DFT results

* BaLi$_2$RbSe$_4$ (I4mm): LDA ΔE$_f$ -1.24 eV per atom
* PtK$_2$H$_6$ (Fm$\bar{3}$m): PBEsol Poisson's ratio (Hill) 0.277, longitudinal wave velocity of the polycrystalline aggregate 2.938 km/s, transverse elastic wave velocity in the polycrystal 1.631 km/s, Debye temperature Θ$_D$ from the average sound velocity 222.4 K
* cubic BaF$_2$ (Fm$\bar{3}$m): HSE06@PBE calculated minimum direct band gap 8.991 eV; vs expt.: smallest direct gap 11.0 eV (far-UV reflectance)
* SnHgAu$_2$Te$_4$ (I$\bar{4}$2m), pressure: 1 GPa: PBE mean density of states in a window of roughly ±0.2 eV centred on E$_F$ 0.139 states/eV per atom
* W$_3$VGe$_4$Si$_4$ (Imm2), pressure: 7.5 GPa: PBE a-axis lattice constant 4.564 angstrom, lattice parameter b 9.130 angstrom, cell length c 7.987 angstrom, crystallographic density D$_x$ 10.03 g/cm3, mean nearest-neighbor separation 2.602 angstrom, minimum distance from W to its nearest neighbors 2.610 angstrom
* fluorite-type LaH$_2$: PBEsol frequency of the lowest Γ-point optical mode (negative values denote imaginary frequencies) 837.8 cm^-1
* InSb (P4/nmm), on the lattice of InBi: r²SCAN+rVV10 (remark: doubtful) mean density of states in a window of roughly ±0.2 eV centred on E$_F$ 0.248 states/eV per atom, mean Fermi speed 5.044 10⁵ m/s
* SnCdN$_2$ (P3m1), pressure: 3 GPa: PBE a-axis lattice constant 3.531 angstrom, cell length c 5.918 angstrom, crystallographic density D$_x$ 6.735 g/cm3, mean nearest-neighbor separation 2.096 angstrom
* PbSnGeSi$_3$N$_8$ (Pm), under biaxial strain of +1% in the (001) plane: PET-MAD-S 1.6 (machine-learned potential) atomic volume 12.8 Å³ per atom
* SbTe (Fm$\bar{3}$m), lattice fixed to that of BiTe: PBEsol (remark: doubtful) mean density of states in a window of roughly ±0.2 eV centred on E$_F$ 0.812 states/eV per atom, mean Fermi speed 11.62 10⁵ m/s
* BN, two-dimensional crystal, +2.4% uniaxial strain along the shortest lattice vector, other dimensions fixed: PBE ionization energy 5.87 eV
* VNaO$_2$ (R$\bar{3}$m), under biaxial strain of +3% in the (001) plane, other dimensions fixed: PBEsol (remark: not the ground state) total magnetic moment per atom 0.50 μB per atom
* AlInS$_3$ (P6$_3$/mmc), [11$\bar{2}$0] axis strained uniaxially by -0.5%: PBEsol (remark: doubtful) mean clamped-ion dielectric constant 7.645, polarization-averaged long-wavelength refractive index 2.765
* Ga2CS (R3m): PBEsol bulk modulus K 97 GPa
* ordered PdNi$_3$Ge$_{3.5}$Si$_{0.5}$ (Pm), under biaxial strain of +1% in the (001) plane: SevenNet-0 (machine-learned potential) atomic volume 14.2 Å³ per atom
* delta2-MoN: LDA mean density of states in a window of roughly ±0.2 eV centred on E$_F$ 0.454 states/eV per atom, mean Fermi speed 7.123 10⁵ m/s
* GaCo$_4$AuS$_8$ (F$\bar{4}$3m): PBE (remark: without LO-TO splitting) highest-frequency Γ mode without LO–TO splitting 421 cm^-1
* ordered Sn$_{0.5}$Si$_{0.5}$HfO$_4$ (Immm), lattice fixed to that of SnGe$_2$SiO$_8$: PBEsol mean nearest-neighbor separation 1.823 angstrom, ⟨d⟩ from the Hf site to its 6 NNs 1.982 angstrom
* HfSiC2 (P3m1), -0.5% biaxial strain in the (11-20) plane: optB88-vdW (remark: doubtful) hole conductivity effective mass (directional harmonic mean) 0.857 m_e
* PtRb$_2$C$_2$ (P$\bar{3}$m1): LDA calculated minimum direct band gap 1.055 eV
* SrPbZrOsO6 (I-4): MACE-MPA-0 (machine-learned potential) frequency of the lowest Γ-point optical mode (negative values denote imaginary frequencies) -44.58 cm^-1
* ScTiGa2 (Pmm2): PET-OMAD-S (machine-learned potential) atomic volume 17.9 Å³ per atom
* YScSi2O7 (C2): PBE (remark: doubtful) hole conductivity effective mass (directional harmonic mean) 2.463 m_e
* MoO2 (Fd-3m): revTPSS mean density of states in a window of roughly ±0.4 eV centred on E$_F$ 0.667 states/eV per atom
* MgZn7O8 (Amm2): AM05 calculated minimum direct band gap 1.135 eV
* AlFeO$_3$ (R32), pressure: 4 GPa: rigid-ion Morse (force field) atomic volume 8.7 Å³ per atom; vs expt.: AlFeO3 (Pna21) at ambient pressure: volume 9.82 Å³/atom (30 K, diffraction)
* ordered Rb$_{0.5}$Li$_{0.5}$F (C2/c): PBE+D3(BJ) CBM effective mass 0.54 m_e
* MoW3 (Fm-3m): PBEsol mean density of states in a window of roughly ±0.2 eV centred on E$_F$ 0.515 states/eV per atom, mean Fermi speed 5.271 10⁵ m/s
* GeSe, two-dimensional crystal, uniaxial strain ε$_{xx}$ = +3%, x ∥ shortest lattice vector: LDA E$_{strain}$ 4.907 meV atom⁻¹, 2D uniaxial stress σ (positive in tension) 1.361 N/m
* CsCl-type CdLa (Pm$\bar{3}$m): SevenNet-0 (machine-learned potential) (remark: without LO-TO splitting) highest-frequency Γ mode without LO–TO splitting 59 cm^-1
* PbSi$_4$CGe$_4$ (Imm2), under biaxial strain of +3% in the (001) plane, other dimensions fixed: r2SCAN (remark: doubtful) mean density of states in a window of roughly ±0.2 eV centred on E$_F$ 0.105 states/eV per atom
* SnPbSeTe (R3m): PBE atomic volume 31.8 Å³ per atom